1. CaAuIn [Pnma]: r2SCAN+D4 V/N 24 Å^3/atom; vs experiment: volume 23.72 Å³/atom (diffraction)
2. gallium(II) oxide [Imm2]: PBEsol V/N 15 Å^3/atom
3. Po [R-3m], (11-20) surface, 11.9 Å film: PET-MAD-S 1.6 (machine-learned potential) specific surface energy 0.3 J/m2
4. Sr2Ir, (110) thin film, t ≈ 8 Å, outermost Ir atoms replaced with Rh: rev-vdW-DF2 density of electronic states g(E) within roughly 0.2 eV on either side of the Fermi level 0.888 states/eV per atom
5. Pd3Au12In [P4/mmm]: WC density of electronic states g(E) within roughly 0.4 eV on either side of the Fermi level 0.326 states/eV per atom
6. silver tetrathioarsenate [Pmn2_1], sodium substitutional on silver (site 2 of 2), 1 of 12 replaced: r2SCAN+rVV10 ΔE_sub -1.8 eV
7. strontium selenate [Cmcm]: r2SCAN+D3(BJ)-ATM formation energy per atom -1.9 eV/atom; vs experiment: SrSeO4 (P21/c): formation enthalpy -1143 kJ/mol (298 K)
8. YPdSn [P31m], neutral Pd-on-Y antisite, 27-atom cell, from the pure elements: PBEsol E_f 2.6 eV
9. Ti2Rh5Si [Pbam]: PBEsol formation energy per atom -0.9 eV/atom
10. SrAuF4 [I4/mcm], neutral antisite gold on the strontium sublattice, calculated in a cell of 24 atoms: r²SCAN density of electronic states g(E) within roughly 0.4 eV on either side of the Fermi level 0.438 states/eV per atom
11. ruthenium triiodide [R-3], freestanding sheet, number of layers: 1: LDA E_vac − EF 5.4 eV
12. BaAu2SnSb [I-4m2], neutral vacant antimony site, calculated in a cell of 25 atoms: r²SCAN mean radial shift ⟨Δr⟩ of the defect's first neighbours (negative if inward) 0.114 angstrom, max. displacement of host atoms 0.189 angstrom
13. Mg2Zn4S5Te [P3], neutral antisite zinc on the magnesium sublattice (4-fold site), 36-atom cell, chemical potentials of the pure elements: HSE06 (remark: doubtful: it includes the strain energy of another functional's geometry) E_f 1.2 eV
14. AgCuIn2S4 [I-42m], (100) surface plane, d_slab = 14.1 Å: PBEsol valence band maximum below the vacuum level 5.9 eV
15. NbSe2Cl2 [P-1], freestanding sheet, number of layers: 2: rev-vdW-DF2 (remark: doubtful) hole conductivity effective mass (directional harmonic mean) 7.554 m_0
16. Sc2Au3In [P-3m1], (10-10) surface, 4.1 Å film: HSE06 density of electronic states g(E) within roughly 0.2 eV on either side of the Fermi level 0.463 states/eV per atom
17. W2AlInO8 [C2/c]: r²SCAN formation energy per atom -2.3 eV/atom
18. LaTe2S [Cmcm]: optB88-vdW density of electronic states g(E) within roughly 0.2 eV on either side of the Fermi level 0.177 states/eV per atom
19. In3Ga5P7As [Pmm2], lead substitutional on gallium (site 4 of 5), 1 of 10 replaced: r²SCAN (remark: doubtful) ΔE_sub 2.0 eV
20. cadmium diiodide, freestanding sheet: PBEsol valence band maximum below the vacuum level 6.3 eV
21. Ti2SiMoC4 [P3m1], Sb substituting for Si (site 1 of 2), 1 in 6: r²SCAN unit cell dimension a 3.248 angstrom, length of lattice vector c 21.93 angstrom, average bond length at the dopant site (4 nearest neighbors) 2.167 angstrom, volume change per atom 1.609 %
22. strontium scandate [Fd-3m], mercury substitutional on scandium, 1 of 8 replaced: r2SCANh calculated max. energy gap near EF 2.239 eV, calculated energy of the lowest unoccupied state relative to the highest occupied state 0.982 eV, total magnetization of the cell 1 μ_B, highest spin moment of any atom 0.218 μ_B
23. Ag5In3 [Cmmm], aluminum substitutional on indium (next to 8 Ag and 4 In), 1 of 12 replaced: r²SCAN unit cell dimension a 8.246 angstrom, b-axis length 8.541 angstrom, length of lattice vector c 4.319 angstrom, average bond length at the dopant site (12 nearest neighbors) 2.952 angstrom, volume change per atom -1.283 %
24. Mn2Ge [I4/mmm], (001) surface plane, d_slab = 12.3 Å: PBEsol+DMFT calculated energy band gap 0.0 eV